SrY₂Si₂ (P4mm), [001] axis strained uniaxially by -2% / DFT (r2SCAN) / calculated direct band gap 0.738 eV
Ga₃P₂As (Imm2) / DFT (PBEsol) / calculated direct band gap 1.301 eV
wurtzite MgTe, ε_biax = +2.4% in the (112̄0) plane, all other strains zero / r²SCAN+rVV10 / calculated direct band gap 2.828 eV [measured: unstrained MgTe (β, wurtzite, P63mc): band gap 3.49 eV (direct)]
Ta₂O₅ (Pmmn), -1.5% biaxial strain parallel to (100) / PW91 / calculated direct band gap 2.708 eV [measured: unstrained Ta2O5 (Amm2): band gap 4.0 eV (powder, diffuse reflectance)]
Hg₃AsSe₄I (P6₃mc), P = 1.5 GPa / HSE06@PBE / calculated direct band gap 2.079 eV
Zn₂GeP₂Br₂ (C2) / DFT (PBEsol) / calculated direct band gap 0.638 eV